First-principles data

Within HSE06, Sr12Al14O33 (P1) is found to have an atomic volume of 15.9 Å³/atom.
Within perturbation theory (r2SCAN), BeSiSb2 (I-42d) is found to have an ε_inf specified in the AMSET settings of 12.1.
Ta3AlC (Cmcm) was studied in r2SCAN, where its formation energy from the elements equals -0.52 eV per atom.
When Sb2Te3 (R-3m) is measured, the band gap is 0.3 eV (300 K). tellurantimony (antimony tritelluride) was studied in r2SCAN+D4 (remark: without spin-orbit coupling), where its calculated bandgap equals 0.36 eV.
Within r2SCAN, HfTi5C5 (C2/m) is found to have an atomic volume of 11.6 Å³/atom.
Within r2SCAN, SnRh2 (Pnma) is found to have a plasma frequency anisotropy ωp,mid/ωp,max along the principal axes of 0.79, a solar absorptance αs (flat surface) of 39 %, a localised surface plasmon Q factor (−ε1/ε2) for 1550 nm light of 0.00, a R at 1550 nm of 65 % and a reflectance difference between polarizations at 1550 nm of 13 points.
Within r2SCAN+rVV10, Ba2ThS4 (Pbam) is found to have a density ρ of 4.96 g cm⁻³, an E_hull (compound itself excluded from the hull) of 14 meV per atom and a cohesive energy of 5.72 eV per atom.
Within r2SCAN+U, NaMn2Mo2O10H3 (C2/m) is found to have an incompressibility of 57 GPa.
Within HSE06, Cu2Sr2O5 (Pbam) is found to have a calculated lowest direct bandgap of 0.76 eV, a density ρ of 5.72 g cm⁻³ and an E_hull (compound itself excluded from the hull) of 136 meV per atom.
Mn3CuBr8 (C2/m) was studied in HSE06, where its calculated lowest direct bandgap equals 0.93 eV.
Within HSE06, GaHgSbTe (R3m) is found to have a calculated lowest direct bandgap of 0.15 eV, a density ρ of 6.76 g cm⁻³ and an E_hull (compound itself excluded from the hull) of 11 meV per atom.
Within r2SCAN, In2Hf6N (Fm-3m) is found to have a formation energy from the elements of -0.55 eV per atom.
Within r2SCAN, Cu2BeSiS4 (I-42m) (temperature: 600, carriers: electrons, doping: 19) is found to have a ratio of the maximum n-type power factor along the best axis to the worst-axis power factor at the same carrier concentration (AMSET, 600 K) of 3.1, a maximum figure of merit zT under electron doping at 600 K using an assumed lattice thermal conductivity of 0.71, a CBM deformation potential E_def of 1.6 eV, an ε_inf specified in the AMSET settings of 6.6, a static relative permittivity supplied to AMSET of 8.6 and an effective polar optical phonon energy of 61 meV.
Cr2Al4Zn3O12 (C2/m) was studied in r2SCAN+U with the gap of HSE06, with independent particles, where its imaginary part of the film's refractive index at 193 nm equals 0.15 and its n_film(193 nm) equals 2.42.
In experiments on Mn3TeO6 (R-3), the band gap is 2.6 eV (powder, UV-vis diffuse reflectance). Within r2SCANh, trimanganese tellurate (R-3) is found to have a calculated bandgap of 2.27 eV.
Measurements on La2Sn2O7 (pyrochlore, Fd-3m) find a band gap of 4.3 eV. La2Sn2O7 (P-1) (start: r²SCAN) was studied in GW (G₀W₀@r2SCAN), where its calculated bandgap equals 4.23 eV.
Within PBEsol, spinel zinc gallium oxide (Fd-3m) is found to have a full-QHA αV/3 at 300 K (PBEsol) of 7.2 ×10⁻⁶ K⁻¹ and a fraction of the positive expansion contribution compensated by NTE modes (mode Grüneisen parameter γi < 0) at 300 K, calculated with PBEsol of 0.00 %.
Zr3WN6 (I213) was studied in r2SCAN, where its net spin moment equals 0.00 μB/atom.
Within r2SCAN, magnesium silver antimonide (I-4c2) is found to have a formation energy from the elements of -0.26 eV per atom.
Within r2SCAN, TbCoSi3 (I4mm) (remark: 4f moments left out) is found to have a net spin moment of 0.00 μB/atom.
Within HSE06, SnAl4Sb2Se (I-42m) is found to have a calculated bandgap of 1.52 eV.
Within r2SCAN, ZnTi3N (Cmcm) is found to have a clean-limit London penetration depth (r2SCAN, with any spin-orbit correction) of 71 nm, a coherence length ξ of the defect-free superconductor from r2SCAN, with any correction for spin-orbit interaction of 834 nm, a product λ⟨ω²⟩ of EPC constant and mean square phonon frequency in r2SCAN, with any SOC correction of 369 meV² and an ω_log (r2SCAN, with any SOC correction) of 25.1 meV.
Within r2SCAN, Rh5FeMg4 (P4/mmm) is found to have an a* − b* of 1.2.
Within ensemble Monte Carlo (on r2SCAN's valleys corrected by HSE06), ScCuSe2 (C2/m) (remark: with imaginary phonons left out, with couplings borrowed from higher states) is found to have an average electron velocity over the first 50 nm at 20 kV/cm of 0.10 10⁷ cm/s and an electron drift velocity at 20 kV/cm of 0.106 10⁷ cm/s.
Within r2SCAN, Sc8N5 (R-3m) is found to have an atomic volume of 14.6 Å³/atom.
Within r2SCAN, Nb4C3 (C2/m) is found to have an incompressibility of 248 GPa.
VCa2Cl6 (C2/m) was studied in r2SCAN+U+rVV10, where its density ρ equals 2.49 g cm⁻³ and its E_hull (compound itself excluded from the hull) equals 41 meV per atom.
Within r2SCAN, ErMnSi (Pnma) is found to have a mean interband contribution to Im ε between 800 and 2500 nm of 26.8, an average C_abs/V of a small sphere in water (λ = 700–1350 nm) of 5.4 μm² per μm³ and an average C_abs/V of a small sphere in water (λ = 400–700 nm) of 16.6 μm² per μm³.
Within HSE06, clinopyroxene ZnCaGe2O6 (C2/c) is found to have a formation energy from the elements of -2.03 eV per atom.
Ir2UGe2(103) (P4/nmm) was studied in r2SCAN, where its E_vac − EF equals 4.25 eV.
Cu4Pr3Si4 (Immm) was studied in time-dependent r2SCAN, where its energy of the dominant peak in the electron energy-loss spectrum from time-dependent DFT equals 15.5 eV.
SrP6N12H4 (Fmm2) was studied in r2SCAN+rVV10, where its calculated bandgap equals 5.12 eV.